Simulation summary

When Ti3Co3Ge2Si (P-6, #174) (-1% biaxial strain parallel to (0001)) is calculated with PBEsol, the cell parameter a is 5.973 Å, the unit-cell parameter c is 3.763 Å, the mass density is 7.053 g/cm³, the mean nearest-neighbour distance is 2.387 Å, the shortest center-to-vertex distance in the Si coordination polyhedron is 2.272 Å and the distance from Si to its farthest first-shell neighbor is 2.558 Å.

We ran PBE on the Nd-Co-Ga compound Nd2Co15Ga2 (R-3m, #166) and found that its cell parameter a is 8.440 Å and its unit-cell parameter c is 12.29 Å.

We ran PBEsol on cesium yttrium oxide (CsYO2) (P6_3/mmc, #194) and found that its cell parameter a is 3.501 Å, its unit-cell parameter c is 13.49 Å, its mass density is 5.886 g/cm³, its mean nearest-neighbour distance is 2.489 Å, its shortest center-to-vertex distance in the Cs coordination polyhedron is 3.030 Å and its distance from Cs to its farthest first-shell neighbor is 3.030 Å.

When the La-Co-Al compound LaCo2Al3 (Cmcm, #63) is calculated with PBE, the cell parameter a is 10.12 Å, the length of lattice vector b is 7.692 Å and the unit-cell parameter c is 5.236 Å.

We ran PBE on Si3C (R3m, #160) and found that its cell parameter a is 3.407 Å, its unit-cell parameter c is 17.71 Å, its mass density is 2.694 g/cm³, its mean nearest-neighbour distance is 2.031 Å, its shortest center-to-vertex distance in the Si coordination polyhedron is 1.919 Å and its distance from Si to its farthest first-shell neighbor is 2.351 Å.

We ran PBEsol on Ga3Al2As4Sb (R3m, #160) (+1.6% biaxial strain parallel to (0001)) and found that its cell parameter a is 4.143 Å, its unit-cell parameter c is 49.64 Å, its mass density is 4.620 g/cm³, its mean nearest-neighbour distance is 2.479 Å, its shortest center-to-vertex distance in the Ga coordination polyhedron is 2.457 Å and its distance from Ga to its farthest first-shell neighbor is 2.643 Å.

When molybdenum vanadium nitride (MoVN2) (P4/mmm, #123) (at 5 GPa) is calculated with PBEsol, the cell parameter a is 2.956 Å, the unit-cell parameter c is 4.177 Å, the mass density is 7.960 g/cm³, the mean nearest-neighbour distance is 2.088 Å, the shortest center-to-vertex distance in the V coordination polyhedron is 2.088 Å and the distance from V to its farthest first-shell neighbor is 2.090 Å.

When the Ca-Pt-Ga compound CaPtGa (Pnma, #62) is calculated with r²SCAN, the cell parameter a is 7.094 Å, the length of lattice vector b is 4.419 Å, the unit-cell parameter c is 7.579 Å, the mass density is 8.522 g/cm³, the mean nearest-neighbour distance is 2.722 Å and the shortest center-to-vertex distance in the Pt coordination polyhedron is 2.595 Å. In experiments on it, a = 7.184, b = 4.429, c = 7.595 Å (diffraction, on the paper's own axes).

When Ni3O4 spinel is calculated with PBEsol, the cell parameter a is 8.009 Å, the mass density is 6.208 g/cm³, the mean nearest-neighbour distance is 1.890 Å, the shortest center-to-vertex distance in the O coordination polyhedron is 1.877 Å and the distance from O to its farthest first-shell neighbor is 1.923 Å.

We ran PBE+D3(BJ) on MgSn5O6 (Cm) and found that its cell parameter a is 10.81 Å, its length of lattice vector b is 5.433 Å, its unit-cell parameter c is 7.171 Å, its mass density is 5.728 g/cm³, its mean nearest-neighbour distance is 2.130 Å and its angle β between the conventional lattice vectors a and c is 100.7 deg.

When CdCoAs2O7 (C2/c, #15) is calculated with PBE+U, the cell parameter a is 14.10 Å, the length of lattice vector b is 5.330 Å, the unit-cell parameter c is 9.285 Å and the angle β between the conventional lattice vectors a and c is 99.10 deg.

We ran PBEsol on GaAl5P2Sb4 (Cm) (+1.5% uniaxial strain along [010]) and found that its cell parameter a is 15.43 Å, its length of lattice vector b is 4.242 Å, its unit-cell parameter c is 9.984 Å, its mass density is 3.986 g/cm³, its mean nearest-neighbour distance is 2.521 Å and its shortest center-to-vertex distance in the Al coordination polyhedron is 2.447 Å.

We ran PBE+D3(BJ) on In3GaSe3S (P3m1, #156) (-2.4% biaxial strain parallel to (0001)) and found that its cell parameter a is 3.825 Å, its unit-cell parameter c is 16.63 Å, its mass density is 5.385 g/cm³, its mean nearest-neighbour distance is 2.561 Å, its shortest center-to-vertex distance in the In coordination polyhedron is 2.523 Å and its distance from In to its farthest first-shell neighbor is 2.783 Å.

When magnesium zinc oxide (MgZn2O3) (Cmc2_1, #36) (Cmc21 ordering, 56% unlike pairs) is calculated with PBEsol, the cell parameter a is 3.262 Å, the length of lattice vector b is 16.84 Å, the unit-cell parameter c is 5.182 Å, the mass density is 4.740 g/cm³ and the mean nearest-neighbour distance is 1.969 Å.

We ran r²SCAN+D3(BJ) on In3TeSeS (Cm) (at 3 GPa) and found that its cell parameter a is 19.89 Å, its length of lattice vector b is 3.988 Å, its unit-cell parameter c is 9.483 Å, its mass density is 5.719 g/cm³, its mean nearest-neighbour distance is 2.600 Å and its shortest center-to-vertex distance in the In coordination polyhedron is 2.499 Å.

We ran r²SCAN on BaSrHfZrO6 (P2/m, #10) (at 8 GPa) and found that its cell parameter a is 5.759 Å, its length of lattice vector b is 4.131 Å, its unit-cell parameter c is 5.762 Å, its mass density is 7.156 g/cm³, its mean nearest-neighbour distance is 2.182 Å and its shortest center-to-vertex distance in the O coordination polyhedron is 2.044 Å.

When niobium chromium silicide (NbCr2Si6) (C222, #21) (-1% biaxial strain parallel to (001)) is calculated with PBE, the cell parameter a is 4.563 Å, the length of lattice vector b is 7.804 Å, the unit-cell parameter c is 6.458 Å, the mass density is 5.277 g/cm³, the mean nearest-neighbour distance is 2.485 Å and the shortest center-to-vertex distance in the Cr coordination polyhedron is 2.453 Å.

When the Ni-Cu-Al compound NiCuAl2 (P2/m, #10) is calculated with PBEsol, the cell parameter a is 4.289 Å, the length of lattice vector b is 2.710 Å, the unit-cell parameter c is 4.690 Å, the mass density is 5.776 g/cm³, the mean nearest-neighbour distance is 2.525 Å and the angle β between the conventional lattice vectors a and c is 111.7 deg.

We ran PBEsol on the Ti-Ta-Co-Al compound TiTaCo3Al3 (Pmm2, #25) (at 1.5 GPa) and found that its cell parameter a is 3.607 Å, its length of lattice vector b is 3.788 Å, its unit-cell parameter c is 7.691 Å, its mass density is 7.689 g/cm³, its mean nearest-neighbour distance is 2.552 Å and its shortest center-to-vertex distance in the Ta coordination polyhedron is 2.625 Å.

We ran PBE on Pt2Ni2GeSi3 (Pm, #6) and found that its cell parameter a is 5.451 Å, its length of lattice vector b is 3.502 Å, its unit-cell parameter c is 5.942 Å, its mass density is 9.725 g/cm³, its mean nearest-neighbour distance is 2.350 Å and its angle β between the conventional lattice vectors a and c is 90.37 deg.

When Mg2SnGeO4 (Cm, #8) (under uniaxial strain of -1% in the [100] direction) is calculated with rev-vdW-DF2, the cell parameter a is 4.339 Å, the length of lattice vector b is 4.328 Å, the unit-cell parameter c is 11.04 Å, the mass density is 4.872 g/cm³, the mean nearest-neighbour distance is 2.057 Å and the shortest center-to-vertex distance in the Ge coordination polyhedron is 1.925 Å.

We ran PBE on calcite-type ScBO3 (R-3c) (+1.2% biaxial strain in the (0001) plane) and found that its cell parameter a is 4.848 Å, its unit-cell parameter c is 15.26 Å, its mass density is 3.328 g/cm³, its mean nearest-neighbour distance is 1.544 Å, its shortest center-to-vertex distance in the B coordination polyhedron is 1.392 Å and its distance from B to its farthest first-shell neighbor is 1.392 Å. Experimentally, unstrained ScBO3 (R-3c) has a = 4.748, c = 15.262 Å (diffraction). Experimentally, unstrained ScBO3 (calcite type, R-3c) has a density of 3.45 g/cm³.

We ran LDA on Al2NP (P3m1) (at 10 GPa) and found that its cell parameter a is 3.346 Å, its unit-cell parameter c is 5.628 Å, its mass density is 3.010 g/cm³, its mean nearest-neighbour distance is 1.973 Å, its shortest center-to-vertex distance in the P coordination polyhedron is 2.193 Å and its distance from P to its farthest first-shell neighbor is 2.287 Å.

We ran r²SCAN on Ti3MoSi3Ge (Pm, #6) and found that its cell parameter a is 4.461 Å, its length of lattice vector b is 3.536 Å, its unit-cell parameter c is 7.498 Å, its mass density is 5.566 g/cm³, its mean nearest-neighbour distance is 2.562 Å and its angle β between the conventional lattice vectors a and c is 90.05 deg.